First-principles data

LDA gives TiMoS3Se (P3m1) (-0.5% uniaxial strain along [11-20]) (remark: doubtful) a density of states within about 0.2 eV of the Fermi level of 0.218 states/eV per atom. non-SCC DFTB (tight binding) predicts that SiO2 (No. 46) (biaxially strained by -2.4% in the (001) plane) has a volume of 15.9 Å³/atom. In experiments on unstrained SiO2 (P3121), the volume is 12.56 Å³/atom (diffraction). PBE0@PBE gives beta-Mg2Si a calculated smallest direct gap of 3.154 eV. Experimentally, Mg2Si (Fm-3m) has a smallest direct gap of 2.17 eV. GFN1-xTB (tight binding) gives CuAu-ordered InGaP2 (P-4m2) a lowest optical phonon at the zone centre (negative if imaginary) of 69.18 cm⁻¹. PBEsol predicts that a nanosheet of VAsCl (remark: doubtful) has a density of states within about 0.2 eV of the Fermi level of 0.522 states/eV per atom and a spin polarisation near the Fermi level of -43.13 %. LAK gives Li2TaNbO6 (R3) (remark: doubtful) a mean electron effective mass of 1.38 m_e. SevenNet-l3i5 (machine-learned potential) predicts that BaCaZrNbO6 (No. 216) has a volume of 14.4 Å³/atom. PET-OMat-S (machine-learned potential) predicts that GeSc2Se2Te2 (No. 119) (biaxially strained by +0.8% in the (001) plane) has an energy relative to the unstrained cell of 1.478 meV/atom and a mean in-plane stress, positive in tension of 1.080 GPa.